Calculated properties

1. Li2PbGeS4 in I-4: PBE+D3 cell volume per atom 23.9 Å^3/atom
2. Fe3Co2Pt in P2/m: PBEsol magnetic moment per atom 1.97 μB/atom
3. cubic Sn3PbS4 in Pm-3m: PBEsol cell volume per atom 24.2 Å^3/atom
4. Mg2ZrSiO6 in R3: RPBE (remark: doubtful: it includes the strain energy of another functional's geometry) enthalpy of formation -2.64 eV/atom
5. CaC2-type lanthanum dicarbide, under 4 GPa pressure: PBE cell volume per atom 16.4 Å^3/atom [experiment: LaC2 (I4/mmm) at ambient pressure: volume = 16.95 Å³/atom (diffraction)]
6. trigonal Au2BiScO4 in P-3m1, at the lattice parameters of Au2BiGaO4: vdW-DF-cx hole effective mass mh* harmonically averaged over directions 0.419 m_0
7. cubic Cs2CdPbBr6 in Fm-3m, biaxially strained by -1% in the (001) plane: LAK electron effective mass m* 0.29 m_0
8. trigonal Co3Cu2 in P-3m1, under uniaxial strain of +1.2% in the [0001] direction: PBEsol magnetic moment per atom 0.92 μB/atom
9. orthorhombic Zr2TiSiO8 in Cmmm, under uniaxial strain of -3% in the [100] direction: HSE06 theoretical energy band gap 3.34 eV
10. orthorhombic In3PAs2 in C222: MACE-MPA-0 (machine-learned potential) enthalpy of formation -0.24 eV/atom
11. InTeI in P21/c: PBE+D3(BJ) hole effective mass mh* harmonically averaged over directions 0.580 m_0
12. orthorhombic Fe3Pt4Ni5 in Amm2, biaxially strained by +1.5% in the (010) plane: PBEsol (remark: doubtful: the average over energy may be far from the value at the Fermi level itself, and can even change the other way) electronic DOS in a window of about ±0.4 eV centered on the Fermi energy 0.951 states/eV per atom
13. trigonal SrGaGeH in P3m1, biaxially strained by +2% in the (10-10) plane: GW (G0W0 from LDA) (remark: doubtful: the step to a band edge, which was taken from another method's bands, may not hold here) theoretical energy band gap 0.46 eV
14. rhombohedral CaHgF2I2 in R-3m: PET-MAD-S 1.6+D3(BJ) (machine-learned potential) elastic modulus C11 29.75 GPa, elastic modulus C12 7.69 GPa, elastic modulus C13 3.53 GPa, elastic modulus C33 44.83 GPa, elastic modulus C44 -9.29 GPa
15. rhombohedral Pb2SSe in R-3m: LDA (remark: doubtful: it includes the strain energy of another functional's geometry) total-energy difference E − E(ordered Pmm2) -13.16 meV/atom
16. alpha-silicon nitride in P31c, under uniaxial strain of -0.5% in the [0001] direction: PBEsol mean strain normal to the load axis 0.116 %
17. orthorhombic Zr2CuAuIn in Cmmm: MACE-MPA-0 (machine-learned potential) enthalpy of formation -0.37 eV/atom
18. trigonal HfMoN2 in P-3m1, biaxially strained by +0.8% in the (11-20) plane: SevenNet-l3i5 (machine-learned potential) E(ε) − E(0) 2.155 meV/atom, avg. in-plane stress (+ = tension) 3.882 GPa
19. Pb2InPO6 in Pmm2: rev-vdW-DF2 (remark: doubtful) hole effective mass mh* harmonically averaged over directions 2.232 m_0
20. monoclinic NiCu2Al in P2/m, biaxially strained by +1.2% in the (010) plane: optB88-vdW cell volume per atom 12.3 Å^3/atom
21. Hf2ZrTiSi4 in Pm: SCAN electronic DOS in a window of about ±0.2 eV centered on the Fermi energy 0.246 states/eV per atom
22. monoclinic Li2TaVN4 in C2/m: MACE-MPA-0 (machine-learned potential) (remark: without LO-TO splitting) highest Γ-point phonon frequency 633 cm^-1
23. rhombohedral magnesium hafnate in R-3: PBE cell volume per atom 11.7 Å^3/atom
24. Cd3Al2Si3C2 in P-6m2, at 3 GPa: PET-OMat-S (machine-learned potential) cell volume per atom 17.5 Å^3/atom